compound	space group	case	method	remark	result	expt.
Bi3 Cu1 La5	P6$_3$/mcm	-	DFT-PBEsol	-	shear modulus 22 GPa; Young's modulus 58 GPa	-
Ga1 Ti2	P6$_3$/mmc	(21$\bar{3}$0) facet	DFT-r2SCAN	-	surface energy 2.04 J/m²	-
Ge2 O7 Sr2 Zn1	P$\bar{4}$2$_1$m	-	G₀W₀@r2SCAN	-	theoretical band gap by G0W0 6.09 eV	band gap 4.31 eV (powder, 295 K, diffuse reflectance)
Mg3Ir5Si2	P4/mbm	-	DFT-r2SCAN	-	energy of formation -0.56 eV per atom	-
Dy4AsTe3	Cmmm	-	r2SCAN+rVV10	4f moments left out	net moment 0.00 μB per atom	-
Cl3 La3 O7 Si2	P2$_1$	-	DFT-r2SCAN	-	density 4.67 g/cm³; energy above competing phases -9 meV/atom; cohesive energy 6.32 eV/atom	-
potassium manganate(VI)	Pnma	-	DFT-r2SCAN	the magnetic order is undecided	largest atomic moment 0.75 μB; magnetisation 0.10 T; lead of parallel spins over the best other order 1 meV per magnetic atom	-
TiPd2Cu	Pmmn	(001) surface	DFT-r2SCAN	-	surface energy 1.61 J/m²	-